{"compound": "BaSr", "space_group": "P-3m1", "method": "PBEsol", "resistivity times mean free path, ρλ (in the basal plane) [10⁻¹⁶ Ω m²]": 30.82, "resistivity times mean free path, ρλ (along c) [10⁻¹⁶ Ω m²]": 28.31}
{"compound": "InGaAl2P4", "space_group": "Amm2, #38", "system": "+0.5% (001) biaxial strain", "method": "PBEsol", "computed band gap [eV]": 1.29}
{"compound": "Ba2SrAl2AsP3", "space_group": "Cm", "method": "SevenNet-0 (machine-learned potential)", "bulk modulus [GPa]": 36}
{"compound": "Y2CuAl", "space_group": "P4/mmm, #123", "method": "HSE06", "formation energy [eV per atom]": -0.39}
{"compound": "MgAuCuGa", "space_group": "F-43m, #216", "method": "PBEsol", "elastic constant C44 [GPa]": 46.67, "Poisson's ratio (Hill average)": 0.427}
{"compound": "InAl4As4Sb", "space_group": "R3m, #160", "method": "PET-OMat-S (machine-learned potential)", "bulk modulus [GPa]": 58}
{"compound": "Au2AlGaS4", "space_group": "I-4, #82", "method": "r2SCAN", "hole mass (harmonic mean over directions) [m_e]": 0.474}
{"compound": "AsFCl2", "space_group": "Cm, #8", "method": "HSE06+D3(BJ)", "remark": "doubtful: it relaxed to a cell whose proportions differ from the given one's by over 8%", "formation energy [eV per atom]": -1.25}
{"compound": "MgHg3S3Te", "space_group": "Pmn21, #31", "method": "HSE06", "lattice constant a [Å]": 8.489, "lattice constant b [Å]": 7.400, "lattice constant c [Å]": 6.952, "density [g/cm³]": 6.463, "mean distance to the nearest neighbour [Å]": 2.545}
{"compound": "8H-SiC", "system": "under 2 GPa", "method": "PBEsol", "volume [Å³ per atom]": 10.2, "experiment": "SiC (8-layer polytype, P63mc) at ambient pressure: volume 10.34 Å³/atom (diffraction)"}
{"compound": "Mg2AgGaTe4", "space_group": "I-42m, #121", "system": "uniaxially strained by +1.5% along [001]", "method": "PBEsol", "energy relative to the unstrained cell [meV/atom]": 0.561, "uniaxial stress, positive in tension [GPa]": 0.388}
{"compound": "Hf2TiN", "space_group": "Immm, #71", "method": "r2SCAN", "phonon-limited resistivity at 300 K [μΩ cm]": 28.0}